compound  space group  case  theory  remark  result  experiment
ordered TiPtGe0.5Si0.5  P-4m2, tetragonal  point defect Ta_Ti (site 1 of 2), under -0.75% of biaxial strain in the (001) plane, 25% Ta  DFT (PBEsol)  -  unit-cell edge length a 4.124 Å; unit cell dimension c 6.014 Å; average distance from the dopant site to its 4 nearest neighbors 2.534 Å; change in average atomic volume 1.235 %  -
CoPdGe2(100)  Pmn2_1, orthorhombic  5.1 Å film  DFT (PBE)  doubtful: it includes the strain energy of another functional's geometry  E_surf 1.30 J/m²  -
AlBPN  Pmc2_1, orthorhombic  -  HSE06@PBE  -  computed E_gap 1.50 eV  -
hexagonal indium nitride(11-20)  -  3.5 Å film  DFT (PBEsol)  -  E_surf 1.23 J/m²  -
CaSnF2I2  P4mm  sheet, 2 layers  rev-vdW-DF2  -  computed E_gap 1.53 eV  -
ordered CdSe0.5S0.25Te0.25  Pm, monoclinic  -  AM05  -  computed E_gap 0.42 eV  -
TiNb2N3  P2_1/m, monoclinic  point defect Hf_Ti, 1 in 4  r²SCAN+D3(BJ)  doubtful: it includes the strain energy of another functional's geometry  substitution energy 0.10 eV  -
Na2ZnGeO4  C2/m, monoclinic  point defect Cu_Zn, 1 in 4  DFT (PBE)  -  unit-cell edge length a 10.85 Å; lattice constant b 2.998 Å; unit cell dimension c 5.387 Å; average distance from the dopant site to its 6 nearest neighbors 2.144 Å; change in average atomic volume -0.184 %  -
Ca3CdO4  P4/mmm  (110) surface, 7.1 Å film  DFT (PBEsol)  -  average nearest-neighbour interatomic distance 2.330 Å; vertical distance between the film's topmost and bottommost nuclei 4.715 Å; closest atom–atom distance 2.312 Å  -
rhombohedral graphite (carbon)  R-3m, rhombohedral  neutral point defect V_C, 32-atom cell  r2SCAN meta-GGA  -  net spin magnetization integrated over the cell 2 μB; maximum spin magnetic moment on a single atom 0.218 μB  -
Sc3InN4  P4/mmm  (110) surface, 4.5 Å film  DFT (PBEsol)  -  computed E_gap 1.12 eV  -
AuIn2  Fm-3m  (111) surface, 7.7 Å film  DFT (PBE)  -  computed E_gap 0.00 eV  bulk AuIn2 (Fm-3m): band gap = 0 eV (a metal, no gap)
Fe2PtNi  C2/m, monoclinic  -  DFT (PBE)  -  average DOS within approximately ±0.2 eV of the Fermi level 0.851 states/eV per atom; average electron speed at the Fermi level 3.151 10⁵ m/s; spin polarization P close to the Fermi level -59.57 %; maximum spin magnetic moment on a single atom 2.788 μB  -
vanadium aluminum carbide MAX phase(11-20)  P6_3/mmc, hexagonal  4.3 Å film  DFT (PBEsol)  -  average nearest-neighbour interatomic distance 2.106 Å; vertical distance between the film's topmost and bottommost nuclei 2.928 Å; closest atom–atom distance 1.918 Å  -
ordered CdS0.75Se0.25(11-20)  P3m1, trigonal  4.2 Å film  DFT (PBE)  -  average nearest-neighbour interatomic distance 2.494 Å; vertical distance between the film's topmost and bottommost nuclei 2.786 Å; closest atom–atom distance 2.476 Å  -
ScInN2  -  (010) film, about 9 Å thick  DFT (PBEsol)  -  ionisation energy 4.19 eV  -
MnP2SnSe6  -  2D slab  HSE06 hybrid DFT  -  magnetic moment 0.50 Bohr magnetons per atom  -
BaSrZrGeO6  F-43m, cubic  -  r2SCAN meta-GGA  -  unit-cell edge length a 8.017 Å  -
YInN2  P4/mmm, tetragonal  -  PW91  doubtful  average DOS within approximately ±0.2 eV of the Fermi level 0.036 states/eV per atom  -
rock-salt niobium carbide(110)  Fm-3m, cubic  9.4 Å film  DFT (PBEsol)  -  average DOS within approximately ±0.2 eV of the Fermi level 0.416 states/eV per atom  -
RhAlO3  P6_3/mmc, hexagonal  -  DFT (PBEsol)  -  unit-cell edge length a 3.121 Å; unit cell dimension c 11.71 Å  -
AuAlSe2  Pmn21  -  PBE+D3(BJ)  -  volume per atom 23.3 Å3/atom  -
anatase-type zirconia(110)  -  7.1 Å film  RPBE  -  ionisation energy 5.73 eV  -
ordered YAl0.5Ga0.5O3  R-3, rhombohedral  -  DFT (PBEsol)  -  formation energy per atom -3.11 eV atom⁻¹  -